Experiment gives LaOCl (P4/nmm) a volume of 19.47 Å³/atom (293 K, diffraction). When LaOCl (lanthanum oxide chloride) [P4/nmm] is calculated with PBEsol, the cell volume per atom is 18.9 Å3/atom.